Computed values

Task: estimate the PBEsol result for 4H-silicon carbide [P6$_3$mc] ((0001) biaxial strain, ε$_∥$ = +4.5%, ε$_⊥$ = 0).
Answer: calculated E$_g$ (direct) 2.991 eV
Experiment gives unstrained SiC (3C, F-43m) a smallest direct gap of 5.8 eV (X5v-X1c critical point transition, assigned with band calculation, reflectivity).

Task: estimate the HSE06@PBE result for a sheet of Zn2NBr (-1% biaxial strain in its plane).
Answer: calculated E$_g$ (direct) 1.789 eV

Q: What does r2SCANh give for ordered PbHf$_{0.5}$Ti$_{0.5}$O$_3$ [Pmm2] (uniaxial [010] strain of +1.5%, laterally clamped)?
A: The calculated E$_g$ (direct) is 3.517 eV.

Q: What does PBE+D3(BJ) give for ordered W$_{0.25}$Mo$_{0.75}$S$_2$ [Imm2] (-2% (010) biaxial strain)?
A: The calculated E$_g$ (direct) is 1.367 eV.

Q: What does GW (G₀W₀@PBE) give for ordered Hg$_{0.25}$Zn$_{0.75}$S [P3m1] (+1.5% (0001) biaxial strain)?
A: The calculated E$_g$ (direct) is 1.462 eV.

Q: What does GW (G₀W₀@PBE) give for anatase titania [I4$_1$/amd] (input structure in space group C2/c)?
A: The calculated E$_g$ (direct) is 3.974 eV.
In experiments on it, the smallest direct gap is 3.5 eV (anatase).

Task: estimate the PBE result for ordered Hf$_{0.5}$Zr$_{0.5}$O$_2$ [P$\bar{4}$m2] ((001) biaxial strain, ε$_∥$ = -1.5%, ε$_⊥$ = 0).
Answer: calculated E$_g$ (direct) 4.431 eV

Q: What does HSE06 give for barium titanium oxide [Amm2] (+1% (001) biaxial strain)?
A: The calculated E$_g$ (direct) is 4.414 eV.
Experimentally, unstrained BaTiO3 (tetragonal, P4mm) has a smallest direct gap of 3.05 eV (single crystal, 298 K, from k^2 extrapolation, optical absorption edge).

Q: What does LDA give for B$_5$P$_3$AsSb [R3m] (remark: doubtful: the gap is so narrow that the bands may be crossed or inverted)?
A: The calculated E$_g$ (direct) is 1.582 eV.

Q: What does PBE0 give for TiSiC$_2$ [P6$_3$mc] (fixed HfSiC$_2$ cell)?
A: The calculated E$_g$ (direct) is 2.726 eV.

Q: What does HSE06@PBE give for SnSi$_2$O$_6$ [C2] (uniaxially strained by +2% along [100])?
A: The calculated E$_g$ (direct) is 5.584 eV.

Q: What does PBEsol give for ordered SrZr$_{0.5}$Hf$_{0.5}$O$_3$ [I4/m]?
A: The calculated E$_g$ (direct) is 3.978 eV.

Task: estimate the r2SCAN result for Si2N2O [Cmc21] (+2% biaxial strain in the (100) plane, other dimensions held).
Answer: calculated E$_g$ (direct) 5.305 eV

Task: estimate the HSE06@PBE result for SnSi4C7 [P-6].
Answer: calculated E$_g$ (direct) 0.760 eV

Q: What does HSE06@PBE give for Cs3Bi2Br9 [P-3m1] (+1.5% uniaxial strain along [1-100])?
A: The calculated E$_g$ (direct) is 3.121 eV.
Experimentally, unstrained Cs3Bi2Br9 (layered vacancy-ordered triple perovskite, P-3m1) has an optical gap of 2.58 eV (powder, 300 K, diffuse reflectance).

Task: estimate the PBE result for MgZnO2 [Cmmm] (-0.8% biaxial strain in the (001) plane).
Answer: calculated E$_g$ (direct) 2.005 eV
In the lab, MgZnO2 (alloy, P63mc) shows a band gap of 4.5 eV (film).

Task: estimate the PBEsol result for orthorhombic LaScO3 [Pnma] (+2% biaxial strain in the (001) plane).
Answer: calculated E$_g$ (direct) 3.974 eV
Measurements on unstrained LaScO3 (Pnma) find a band gap of 6.0 eV (onset of optical conductivity).

Q: What does GW (G₀W₀@PBE) give for RuGe [F$\bar{4}$3m]?
A: The calculated E$_g$ (direct) is 0.554 eV.
Experiment gives RuGe (B20 cubic, P213) a band gap of 0.15 eV (ceramic, electrical resistivity).

Q: What does HSE06 give for InAlAsSb [Pmm2] (-1% biaxial strain in the (001) plane)?
A: The calculated E$_g$ (direct) is 0.593 eV.

Q: What does PBEsol0 give for PbSnSeTe [P3m1]?
A: The calculated E$_g$ (direct) is 1.794 eV.

Q: What does LDA give for MgTe [F-43m]?
A: The calculated E$_g$ (direct) is 2.388 eV.
Experiment gives it a band gap of 3.67 eV (2 K).

Q: What does rSCAN give for ordered W$_{0.75}$Mo$_{0.25}$S$_2$ [P$\bar{6}$m2] ([0001]–[11$\bar{2}$0] shear strain: +3.6%)?
A: The calculated E$_g$ (direct) is 1.424 eV.
Experiment gives W0.75Mo0.25S2 (alloy, P63/mmc) a band gap of 2.27 eV (1 layer, 300 K, scanning tunnelling spectroscopy).

Task: estimate the revPBE result for an ultrathin sheet of ordered TiS$_{1.5}$Se$_{0.5}$ (uniaxially strained by -2% along a shortest lattice vector) (remark: doubtful: the gap is so narrow that the bands may be crossed or inverted).
Answer: calculated E$_g$ (direct) 0.143 eV

Task: estimate the rev-vdW-DF2 result for MgZn$_2$Te$_3$ [P3m1] (2 GPa).
Answer: calculated E$_g$ (direct) 1.286 eV